First-principles data

[SevenNet-0 (machine-learned potential)] Ta2NbN3 in P-6, #174: volume = 11.6 Å^3/atom
[GGA-PBEsol] indium(II) sulfide in P63mc, #186: volume = 27.0 Å^3/atom; vs experimental value: InS (Pnnm): volume 23.29 Å³/atom (diffraction)
[GGA-PBE] GaAlO3 in R-3, #148, at 4 GPa: volume = 9.3 Å^3/atom
[GGA-PBE] Li3SbNi2O6 in C2/c, #15: volume = 9.9 Å^3/atom; vs experimental value: Li3SbNi2O6 (C2/m): volume 9.40 Å³/atom (298 K, diffraction)